Calculated properties

formula  symmetry  theory  remark  net magnetization [μB/atom]  observed
thiospinel zinc thiochromite  -  r2SCAN-L  in its own antiferromagnetic order  0.00  saturation moment per atom 0.8571 μB (single crystal, in a saturating field, 1.5 K, pulsed-field magnetisation)
BaFeSi4O10  P4/ncc  PBE0  in its own antiferromagnetic order  0.00  -
stannite copper cobalt tin sulfide  -  BEEF-vdW  in its own antiferromagnetic order  0.00  -
Rh2Si  Pnma  r2SCAN+D3  -  0.00  -
Yb2Ti2O7 (ytterbium titanate)  Fd-3m  GGA-PBEsol  -  0.18  -
Sr2YbNbO6  P21/c  r2SCANh  in its own antiferromagnetic order  0.00  -
thortveitite-type manganese pyrophosphate  -  r2SCANh  in its own antiferromagnetic order  0.00  -
rock salt europium selenide  Fm-3m  r2SCANh  -  3.50  saturation moment per atom 3.35 μB (NaCl type, 0 K, ferromagnetic state in applied field)
MoI2 (molybdenum diiodide)  Cmce  rVV10  -  0.00  -
tetragonal diiron boride  I4/mcm  optB86b-vdW  -  1.18  saturation moment per atom 1.27 μB (0 K, absolute saturation)
B2 HoRh  -  OFR2  4f moments left out  0.00  -
LuCoC2  Amm2  HSE06+D3  -  0.00  -
HoFeO3  Pnma  BLYP  in its own antiferromagnetic order; 4f moments left out  0.00  saturation moment per atom 0.0082 μB (orthoferrite, in a saturating field, weak ferromagnetic moment of canted antiferromagnet)
C15 LaRu2  Fd-3m  revTPSS  -  0.00  -
Mn2O3 (manganese(III) oxide)  Pbca  revPBE  in its own antiferromagnetic order  0.00  -
CuAl2-type Zr2Ni  -  BEEF-vdW  -  0.00  -
Th7Rh3  P63mc  r2SCAN+rVV10  -  0.00  -
inverse Heusler Fe2CoSi  -  B3LYP  in its own antiferromagnetic order  0.00  saturation moment per atom 1.3 μB (polycrystal, 1.8 K, SQUID magnetometry)
kagome Fe3Sn2  -  DFT-LDA  -  1.06  net moment 1.26 μB/atom (roughly, at 5 K, by magnetometry, on a single crystal)
tetragonal spinel manganese(II,III) oxide  -  GGA-PBE  in its own antiferromagnetic order  0.00  saturation moment per atom 0.264 μB (body-centred tetragonal)
Tl2Ba2CaCu2O8 (Tl-2212)  I4/mmm  r2SCANh  in its own antiferromagnetic order  0.00  -
B2 LuIr  -  HSEsol  -  0.00  -
EuBiW2O9  Pnma  r2SCANh  -  0.46  -
ZrIr  Pm-3m  r2SCAN+D3  -  0.00  -
Heusler Co2FeGe  -  PBE0  -  1.50  saturation moment per atom 1.39 μB (at 4.2 or 5 K)
CsCl-type LuPd  Pm-3m  rev-vdW-DF2  -  0.00  -
NaCeP2Se6  P21/c  r2SCANh  -  0.10  -
o-Fe7C3  Pnma  RPBE  -  1.26  -
monoclinic nickel tungstate  -  HSEsol  in its own antiferromagnetic order  0.00  -
hexagonal tantalum disilicide  -  vdW-DF-cx  -  0.00  -
U3Si  I4/mcm  PBE0  -  0.01  -
zircon-type ytterbium orthovanadate  -  DFT-LDA  -  0.17  -